{"compound": "calcium magnesium sulfide Ca5MgS6", "space_group": "C2/m", "system": "substitutional In impurity at the Ca site (site 1 of 3), with 20% indium", "method": "LDA (VWN)", "calculated widest gap near the Fermi level [eV]": 1.285, "calculated gap between filled and empty levels [eV]": 0.000}
{"compound": "yttrium scandium indium nitride Y4Sc3InN8", "space_group": "R3m", "system": "neutral vacancy on the Y sublattice (site 4 of 4), 48-atom supercell", "method": "HSE06", "remark": "doubtful: the moment doesn't fit the electron count, so bands are partly filled on this k-mesh", "calculated widest gap near the Fermi level [eV]": 1.252, "calculated gap between filled and empty levels [eV]": 0.000, "net spin moment of the cell [μB]": 1.889, "largest spin moment on one atom [μB]": 0.340}
{"compound": "N2Sc4Te3", "space_group": "Pnma", "method": "LC-ωPBE", "calculated widest gap near the Fermi level [eV]": 6.573, "calculated gap between filled and empty levels [eV]": 6.573}
{"compound": "O7Si2SrTi", "space_group": "Cmcm", "method": "DSH", "calculated widest gap near the Fermi level [eV]": 8.346, "calculated gap between filled and empty levels [eV]": 8.346}
{"compound": "CaPdO3", "space_group": "Cmcm", "method": "DD-r2SCANH", "calculated widest gap near the Fermi level [eV]": 2.294, "calculated gap between filled and empty levels [eV]": 2.294}
{"compound": "ordered CdSe0.875Te0.125", "space_group": "Pm", "method": "HSE06", "calculated widest gap near the Fermi level [eV]": 1.448, "calculated gap between filled and empty levels [eV]": 1.448}
{"compound": "ScInAl6N8", "space_group": "C2/m", "method": "PBEsol", "calculated widest gap near the Fermi level [eV]": 1.934, "calculated gap between filled and empty levels [eV]": 1.934}
{"compound": "lithium hexafluorogermanate", "space_group": "P4_2/mnm", "system": "substitutional Pt impurity at the Li site, on 1 of 8 sublattice sites", "method": "GW (G0W0 from r2SCAN)", "calculated widest gap near the Fermi level [eV]": 4.067, "calculated gap between filled and empty levels [eV]": 4.067}
{"compound": "delafossite ScCuO2", "space_group": "R-3m", "system": "As substituting for O, 12.5% As", "method": "HSE06", "remark": "doubtful: the run may have ended in a false, metastable or unconverged electronic or spin state", "calculated widest gap near the Fermi level [eV]": 1.593, "calculated gap between filled and empty levels [eV]": 0.000, "measured": "undoped ScCuO2 (3-layer polytype, R-3m): optical gap = 3.88 eV (powder, UV-vis absorption spectra)"}
{"compound": "indium gallium aluminum arsenide InGa3Al2As6", "space_group": "P1", "method": "HSE06", "calculated widest gap near the Fermi level [eV]": 1.250, "calculated gap between filled and empty levels [eV]": 1.250}
{"compound": "GeS2", "space_group": "I-42d", "method": "SCAN", "calculated widest gap near the Fermi level [eV]": 3.000, "calculated gap between filled and empty levels [eV]": 3.000, "measured": "GeS2 (amorphous): optical gap = 3.15 eV"}
{"compound": "cesium potassium gold antimonide CsK2Au3Sb2", "space_group": "R-3m", "system": "substitutional Ba impurity at the Cs site, on 1 of 4 sublattice sites", "method": "HSE06", "calculated widest gap near the Fermi level [eV]": 1.005, "calculated gap between filled and empty levels [eV]": 0.000}
{"compound": "MgVO3", "space_group": "Cmcm", "system": "Sb substituting for Mg, 1 in 6", "method": "HSE06", "calculated widest gap near the Fermi level [eV]": 2.788, "calculated gap between filled and empty levels [eV]": 2.788, "net spin moment of the cell [μB]": 7, "largest spin moment on one atom [μB]": 1.553}
{"compound": "bismuth orthosilicate", "space_group": "I-43d", "method": "r2SCAN50", "calculated widest gap near the Fermi level [eV]": 8.503, "calculated gap between filled and empty levels [eV]": 8.503, "measured": "optical gap = 4.35 eV (single crystal, transmission cut-off wavelength)"}
{"compound": "magnesium molybdenum fluoride MgMoF5", "space_group": "C2/c", "method": "HSE06", "remark": "not the ground state", "calculated widest gap near the Fermi level [eV]": 3.462, "calculated gap between filled and empty levels [eV]": 3.462, "largest spin moment on one atom [μB]": 1.972}
{"compound": "chalcopyrite MgSb2Sn", "system": "substitutional Ga impurity at the Sn site, on 1 of 10 sublattice sites", "method": "rev-vdW-DF2", "calculated widest gap near the Fermi level [eV]": 0.344, "calculated gap between filled and empty levels [eV]": 0.000}
{"compound": "Na3P2SbSr3", "space_group": "P31m", "system": "substitutional Si impurity at the P site, on 1 of 6 sublattice sites", "method": "HSEsol", "calculated widest gap near the Fermi level [eV]": 0.652, "net spin moment of the cell [μB]": 1, "largest spin moment on one atom [μB]": 0.172}
{"compound": "Cs2ThBr5I", "space_group": "I4mm", "method": "r2SCAN-L", "calculated widest gap near the Fermi level [eV]": 3.720, "calculated gap between filled and empty levels [eV]": 3.720}
{"compound": "RbLiAg2Br4", "space_group": "I222", "system": "neutral Ag vacancy, 32-atom cell", "method": "HSE06", "calculated widest gap near the Fermi level [eV]": 2.970, "calculated gap between filled and empty levels [eV]": 0.000}
{"compound": "potassium plumbite", "space_group": "P-1", "system": "substitutional F impurity at the O site (site 1 of 4), on 1 of 16 sublattice sites", "method": "GW (G0W0 from r2SCAN)", "remark": "doubtful", "calculated widest gap near the Fermi level [eV]": 2.042}
{"compound": "scheelite-type LuVO4", "space_group": "I41/a", "method": "DD-r2SCANH", "calculated widest gap near the Fermi level [eV]": 5.024, "calculated gap between filled and empty levels [eV]": 5.024, "measured": "LuVO4 (I41/amd): band gap = 3.87 eV (luminescence excitation spectra)"}
{"compound": "MnBi2Te4", "space_group": "P-1", "system": "Ti substituting for Bi (6-fold site), 1 in 8", "method": "HSE06", "remark": "not the ground state", "calculated widest gap near the Fermi level [eV]": 1.256, "calculated gap between filled and empty levels [eV]": 1.256, "net spin moment of the cell [μB]": 21, "largest spin moment on one atom [μB]": 4.663, "measured": "undoped MnBi2Te4 (R-3m): band gap = 0.17 eV (single crystal, 30 K, infrared interband onset)"}
{"compound": "FKO6Te3", "space_group": "R-3", "system": "substitutional Ba impurity at the K site, on 1 of 4 sublattice sites", "method": "HSE06", "calculated widest gap near the Fermi level [eV]": 4.205, "calculated gap between filled and empty levels [eV]": 0.000}
{"compound": "K2ZnBr4", "space_group": "P21/m", "system": "neutral K vacancy (site 1 of 2), 28-atom cell", "method": "HSE06", "calculated widest gap near the Fermi level [eV]": 5.000, "calculated gap between filled and empty levels [eV]": 0.000}